Computed values

* monoclinic Ge2TeSe4S2 (space group C2, #5): rVV10 (remark: without LO-TO splitting) maximum zone-center phonon frequency (no LO-TO splitting) 287 cm-1
* powellite (CaMoO4): MGGAC calculated band-gap energy 4.1 eV [lab value: band gap 4.76 eV (single crystal, optical absorption edge)]
* rhombohedral MoRh intermetallic (space group R-3m, #166): DFT (PBEsol) calculated band-gap energy 0.0 eV [lab value: MoRh (phase not stated): band gap 0 eV (a metal, no gap)]
* Pb5Si3 (space group P-43m): DFT (PBEsol) VRH Poisson's ratio 0.336, polycrystalline longitudinal sound velocity 2.914 km s⁻¹, transverse sound velocity v_t of the polycrystalline aggregate 1.448 km s⁻¹, elastic Debye temperature θ_D 151.8 K
* rhombohedral In3Al2SbAs4 (space group R3m, #160): DFT (r2SCAN) (remark: doubtful: two programs disagree under PBEsol) κ_L,c(300 K) 5.580 W/(m·K)
* cubic Mn2CoGa intermetallic (space group F-43m, #216), under biaxial strain of +1.2% in the (001) plane: AM05 mean density of states in a window of roughly ±0.2 eV centred on E_F 1.311 states/eV per atom, average band velocity magnitude at E_F 1.723 10⁵ m/s, degree of spin polarisation around E_F -37.96 %, maximum site-projected spin moment 2.884 μB
* trigonal CaAgCl3 (calcium silver chloride) (space group P-31m, #162): DFT (PBEsol) Hill-averaged shear modulus G_H 5.10 GPa, Young's modulus E in the Hill approximation 14.09 GPa, elastic modulus C11 39.94 GPa, elastic modulus C12 23.66 GPa, elastic modulus C13 11.11 GPa
* CaScTaIr2 (space group I-4m2): PET-MAD-S 1.6 (machine-learned potential) (remark: without LO-TO splitting) maximum zone-center phonon frequency (no LO-TO splitting) 272 cm-1
* tetragonal BaSe3 (barium selenide) (space group P4/mbm, #127): DFT (PBEsol) lowest optical phonon frequency at Γ (imaginary shown as negative) -81.94 cm-1
* monoclinic KSbS (space group P21/m, #11): DFT (r2SCAN) electron band mass 0.24 m_0
* trigonal K2GeSnBi2 (space group P3m1, #156): TASK electron band mass 0.11 m_0
* tetragonal Zr2Ge (zirconium germanide) (space group I4/mcm, #140): r2SCAN+SOC ΔH_f -0.8 eV atom⁻¹
* cubic Nb6RuAu intermetallic (space group Pm-3, #200): HSE03 mean density of states in a window of roughly ±0.2 eV centred on E_F 0.499 states/eV per atom, Hill-averaged shear modulus G_H 92.42 GPa, Young's modulus E in the Hill approximation 242.8 GPa, elastic modulus C11 412.1 GPa, elastic modulus C12 119.7 GPa, elastic modulus C44 67.39 GPa
* orthorhombic Y3TaSe7 (yttrium tantalum selenide) (space group Cmcm, #63): MACE-MPA-0 (machine-learned potential) lowest optical phonon frequency at Γ (imaginary shown as negative) -59.52 cm-1
* B2 ScZn (space group Pm-3m, #221): DFT (PBEsol) mean density of states in a window of roughly ±0.2 eV centred on E_F 0.961 states/eV per atom, average band velocity magnitude at E_F 3.355 10⁵ m/s, Hill-averaged shear modulus G_H 47.72 GPa, Young's modulus E in the Hill approximation 120.2 GPa, elastic modulus C11 117.1 GPa, elastic modulus C12 66.53 GPa
* rhombohedral Pb3CdSTe3 (space group R3m, #160): DFT (r2SCAN) calculated band-gap energy 0.8 eV
* orthorhombic ordered Ta1.5Nb0.5Ru3 (space group Amm2, #38): DFT (PBEsol) ΔH_f -0.2 eV atom⁻¹
* Hf3Fe2CoPt6 (space group C2/m): DFT (r2SCAN) mean density of states in a window of roughly ±0.4 eV centred on E_F 0.495 states/eV per atom, degree of spin polarisation around E_F -57.29 %, maximum site-projected spin moment 2.658 μB, HfCoPt2–HfFePt2 mixing energy (P4/mmm endmembers as reference) 8.964 meV/atom
* ZrTiAs (space group I4/mmm): r2SCAN+SOC volume 18 Å³ per atom
* Pb3SnSeTe3 (space group P4/mmm): GAM lowest optical phonon frequency at Γ (imaginary shown as negative) -74.13 cm-1
* CrCoNi3 (space group Cm): DFT (r2SCAN) (remark: doubtful: the cells may be in different spin or electronic states, so their differences needn't come from the stated change) magnetization M 1.1 μB/atom
* rhombohedral W2NiAl3 intermetallic (space group R-3m, #166): DFT (r2SCAN) volume 14 Å³ per atom
* rhombohedral TiNiSi4 (titanium nickel silicide) (space group R-3m, #166): hybrid DFT (HSE06) ΔH_f -0.4 eV atom⁻¹
* NaCaSb (space group F-43m): hybrid DFT (HSE06) calculated minimum direct band gap 2.449 eV
* CuAl2Si (space group P63/mmc): WC mean density of states in a window of roughly ±0.2 eV centred on E_F 0.405 states/eV per atom
* CdZn2STeSe (space group C2): PET-OMAD-S (machine-learned potential) volume 25 Å³ per atom
* monoclinic BaPbS2 (barium lead sulfide) (space group Pm, #6), with the lattice vectors of BaSnS2: DD-PBE0+SOC calculated band-gap energy 1.6 eV
* Y2VPO8 (space group I-4m2): DFT (r2SCAN) volume 13 Å³ per atom
* Al6N5P (space group P31m), +1.2% biaxial strain in the (0001) plane: DFT (PBEsol) strain energy per atom 3.786 meV/atom, mean in-plane normal stress in the tension-positive convention 4.330 GPa
* monoclinic AlGa3Se4Te2 (space group Cm, #8): DFT (PBEsol) volume 27 Å³ per atom
* rhombohedral GeSb2S2Te2 (space group R3m, #160), shear strain of +2.4% between the [11-20] and [0001] directions: rVV10 strain energy per atom 1.193 meV/atom, shear stress σ_s 0.558 GPa
* tetragonal CuMnAs (copper manganese arsenide) (space group P4/nmm, #129), under biaxial strain of -3% in the (001) plane: hybrid DFT (HSE06) (remark: not the ground state; doubtful: it relaxed to a cell whose proportions differ from the given one's by over 8%) mean density of states in a window of roughly ±0.2 eV centred on E_F 0.198 states/eV per atom, degree of spin polarisation around E_F -21.94 %, maximum site-projected spin moment 4.515 μB, strain energy per atom 12.29 meV/atom, mean in-plane normal stress in the tension-positive convention -4.258 GPa [lab value: CuMnAs (tetragonal Cu2Sb type, P4/nmm): ordered moment 3.6 μB (film, for Mn, 300 K, neutron diffraction)]